DFT results

ceria (CeO2) (Fm-3m) | DFT-HSE06 | theoretical smallest direct gap 3.647 eV [experimental value: smallest direct gap 3.37 eV (fluorite, powder, diffuse reflectance)]
YScIn2N4 (P4mm) | SevenNet-l3i5+D3(BJ) (machine-learned potential) | shear modulus (Hill average) 97.59 GPa | Young's modulus (Hill average) 248.3 GPa | elastic constant C11 303.9 GPa | elastic constant C12 105.9 GPa | elastic constant C13 124.3 GPa | elastic constant C33 322.2 GPa
L12 Fe3Pt (Pm-3m), +1.5% biaxial strain in the (111) plane | DFT-r2SCAN | density of states within about 0.2 eV of the Fermi level 0.665 states/eV per atom | mean Fermi velocity 3.680 10⁵ m/s | spin polarisation near the Fermi level -67.44 % | largest spin moment on one atom 3.092 μB | energy relative to the unstrained cell -7.524 meV/atom | mean in-plane stress, positive in tension -1.704 GPa [experimental value: unstrained Fe3Pt (Pm-3m): ordered moment 2.7 μB (for Fe)]
Al3NPAs (Imm2), -0.5% uniaxial strain parallel to [010] | vdW-DF-C09 | theoretical smallest direct gap 0.453 eV